Computed values

## Al3AsSb2 (No. 186), (10-10) surface, slab thickness = 3.7 Å
rSCAN results
ionisation energy: 5.41 eV

## Bi2Sb2Ga2Te9 (No. 12), free-standing 2D crystal, thickness 1 layer
hybrid DFT (HSE06) results
remark: doubtful: this k-mesh is coarse for a metal
ionisation energy: 5.14 eV

## SrHN (No. 63), (0 0 1) surface, slab thickness = 10.8 Å
DFT-LDA results
ionisation energy: 3.01 eV

## NaInSe2 (No. 166), (11-20) surface, slab thickness = 6.0 Å
LAK results
ionisation energy: 4.99 eV

## CdS (No. 160), (11-20) surface, slab thickness = 10.3 Å
r²SCAN+D3(BJ) results
ionisation energy: 6.28 eV
observed: CdS (P63mc): ionisation energy 7.26 eV (photoemission)

## Ga2AlP3 (C2), (100) surface, 17.3 Å film
DFT (PBEsol) results
ionisation energy: 5.42 eV

## GaAlN2, (010)-cut slab, around 8 angstroms thick, outermost gallium swapped out for indium
DFT-LDA results
ionisation energy: 4.09 eV

## MnNiF6 (No. 148), (11-20) surface, slab thickness = 12.4 Å
DFT (r2SCAN) results
ionisation energy: 8.29 eV

## Cd3O2S (No. 9), (0 1 0) surface, slab thickness = 17.0 Å
DFT (PBEsol) results
ionisation energy: 6.01 eV

## Mg2Cd3SeTe4 (No. 160), (11-20) surface, slab thickness = 9.0 Å
DFT (r2SCAN) results
ionisation energy: 5.83 eV

## MnCr2O8 (No. 147), free-standing 2D crystal, thickness 1 layer
r²SCAN+rVV10 results
ionisation energy: 9.02 eV

## BiAlO3 (Pcca), (001) surface, 9.8 Å film
hybrid DFT (HSE06) results
ionisation energy: 5.89 eV

## CdZrF6 (No. 225), (0 0 1) surface, slab thickness = 8.4 Å
HSEsol results
ionisation energy: 11.51 eV

## FrKCl2 (R-3m), (11-20) surface, 7.0 Å film
HLE16 results
ionisation energy: 6.57 eV

## Ba3SiCl2 (No. 71), (1 0 0) surface, slab thickness = 9.4 Å
DFT (r2SCAN) results
ionisation energy: 2.08 eV

## In3GaSe3S (No. 6), free-standing 2D crystal, layer count 2
TM results
remark: doubtful
ionisation energy: 5.62 eV

## Cu2HgGeS2Te2 (Fmm2), (110) surface, 11.6 Å film
SG4 results
ionisation energy: 5.08 eV

## α-Li2IrO3, (0 1 0) surface, slab thickness = 8.4 Å
DFT (PBEsol) results
ionisation energy: 5.25 eV

## Cd3HgSe4 (No. 31), (1 1 0) surface, slab thickness = 11.3 Å
HISS results
ionisation energy: 6.48 eV

## Ca2MgO3 (No. 164), (11-20) surface, slab thickness = 4.9 Å
hybrid DFT (HSE06) results
ionisation energy: 4.41 eV

## BaN6 (P21/m), (010) surface, 4.3 Å film
hybrid DFT (HSE06) results
ionisation energy: 6.47 eV

## FrCuO2 (No. 63), (1 0 0) surface, slab thickness = 13.7 Å
TM results
ionisation energy: 3.45 eV

## K2CaSn2S4 (No. 12), (1 0 0) surface, slab thickness = 19.5 Å
hybrid DFT (HSE06) results
ionisation energy: 4.38 eV

## Cd5SSe3Te (No. 160), (11-20) surface, slab thickness = 6.5 Å
DFT (r2SCAN) results
ionisation energy: 5.81 eV